GGA-PBEsol run on (11-20)-oriented InGa2AsSb2 surface in P3m1, No. 156, 8.6 Å thick film finished: mean nearest-neighbour distance = 2.575 Å, film thickness (nucleus to nucleus) = 7.091 Å, shortest interatomic contact = 2.436 Å
GGA-PBEsol run on BaAl2P2 in P63/mmc, No. 194, Ge incorporated on the P sublattice, 6.25% Ge-doped finished: density of electronic states g(E) within roughly 0.4 eV on either side of the Fermi level = 0.158 states/eV per atom
PET-MAD-S 1.6 (machine-learned potential) run on Zn4Se2STe in Pm, No. 6 finished: S-wave velocity of the polycrystalline material = 2.370 km/s, Debye temperature from elastic constants = 275.6 K
PET-OMAD-S (machine-learned potential) run on PbSi3C3Sn in Pm finished: bulk modulus B0 = 92 GPa
DFT-LDA run on Ge2SSe in Pmc21, No. 26, two-dimensional structure, thickness of 3 layers finished: calculated electronic band gap = 0.9 eV; vs measured: bulk Ge2SSe (alloy, Pnma): band gap = 1.38 eV (polarised absorption and photoreflectance)
GGA-PBEsol run on Pt2NiPdSi4 in Pm finished: density of electronic states g(E) within roughly 0.4 eV on either side of the Fermi level = 0.273 states/eV per atom, PtNiSi2–PtPdSi2 mixing energy (Pm endmembers as reference) = 2.577 meV per atom
DFT-LDA run on MoSeTe in R3m, No. 160 finished: bulk modulus B0 = 50 GPa
DFT-LDA run on cubic Laves phase HfW2, Sc incorporated on the Hf sublattice, 1 out of 8 finished: density of electronic states g(E) within roughly 0.4 eV on either side of the Fermi level = 0.517 states/eV per atom
PBEsol+D3(BJ) run on InGaAlAs3 in P63mc, No. 186 (remark: doubtful: it includes the strain energy of another functional's geometry) finished: formation energy = -0.2 eV/atom
LAK run on InGaAlP3 in P3m1, No. 156 finished: hole effective mass (harmonic mean over directions) = 0.312 m_0
GGA-PBE run on (11-20)-oriented tin carbide surface in P3m1, No. 156, 7.2 Å thick film finished: WF = 4.2 eV
GGA-PBEsol run on ScBN2 in Pmc21 finished: atomic volume = 9 Å3/atom